Calculated properties

[DFT-HSE06] V3Si2O8 (Cmce): formation energy = -2.77 eV per atom
[DFT-r2SCAN] LaAs5(100) surface (P21/m): ionization energy = 4.14 eV
[r2SCAN+rVV10] Zn2HgS3 (Fdd2): formation energy = -0.71 eV per atom
[DFT-HSE06] IrGa3 (P42/mnm): theoretical least direct gap = 0.33 eV, theoretical band gap with spin-orbit coupling = 0.00 eV
[DFT-r2SCAN] Ni2Hf(110) surface (I4/mmm) (remark: on (110), with the saddle 0.45 eV below the gas): barrier to splitting gaseous NH3 in r2SCAN = 0.00 eV
[r2SCAN+rVV10] La5AsS4 (I4/mmm): bulk modulus = 84 GPa
[DFT-HSE06] LiSiB (P63mc): magnetic moment = 0.00 μB per atom
[DFT-HSE06] Mg2GeO4 (I4/mmm): theoretical band gap = 4.33 eV; vs measured: Mg2GeO4 (spinel, Fd-3m): optical gap = 5.1 eV (film, spectroscopic ellipsometry)
[DFT-r2SCAN] GaZr3C (Cmcm), point defect O_i: binding energy of one added O atom = 4.78 eV, volume that one added O atom takes up = 6.5 Å³, change of the cell's net moment with one O atom added = 0.00 μB
[DFT-HSE06] Na3OI (P63/mmc): theoretical least direct gap = 3.17 eV
[DFT-r2SCAN] Gd2MgIrO6 (P21/c): density = 8.91 g/cm³, energy above competing phases = 13 meV/atom, cohesive energy = 6.13 eV/atom
[r2SCAN, from the Fermi surface] Rh5NiTa2 (Pbam): mean plasma frequency = 3.86 eV
[r2SCAN+U] Cu2O5S (C2/m): volume = 11.9 Å³ per atom; vs measured: volume = 11.94 Å³/atom (diffraction)
[DFT-r2SCAN] Ir2PrSb2 (P4/nmm), point defect V_Pr× (remark: 4f moments left out): change of the net moment by a vacancy = 0.00 μB
[DFT-r2SCAN] Sn15GaO32(010) surface (Fmmm): surface energy = 1.27 J/m²
[r2SCAN+rVV10] C2H6N4S2 (C2/c): density = 1.66 g/cm³, energy above competing phases = 111 meV/atom, cohesive energy = 4.05 eV/atom
[DFT-r2SCAN] AlMnMgO4 (Imma), point defect V_O×: change of the net moment by a vacancy = 0.00 μB
[DFT-r2SCAN] α-Zn2BaP2: density = 5.17 g/cm³, energy above competing phases = -119 meV/atom, cohesive energy = 3.19 eV/atom
[r2SCAN+rVV10] NbRb7As4 (Pmn21): density = 3.87 g/cm³, energy above competing phases = -28 meV/atom, cohesive energy = 2.67 eV/atom
[DFT-HSE06] Ag2In2GeS6 (Cc): theoretical least direct gap = 2.07 eV, theoretical band gap with spin-orbit coupling = 2.06 eV; vs measured: band gap = 2.3 eV (monoclinic), band gap = 1.96 eV (monoclinic)
[r2SCAN+rVV10] CdPo (F-43m): shear modulus = 11 GPa, Young's modulus = 30 GPa
[r2SCAN+rVV10] ZnSiBiSb (R3m), (11-20) surface: work function = 4.44 eV
[a search for surface states (r2SCAN+rVV10)] Ga2InN3 (Cmc21) (remark: may differ on a face or cut of like energy): theoretical reach of empty surface states into the gap = 0.12 eV, theoretical reach of filled surface states into the gap = 0.12 eV, theoretical part of the gap that surface states fill = 0.23 eV
[DFT-r2SCAN] Sc3O4Br (Pmmn): volume = 15.4 Å³ per atom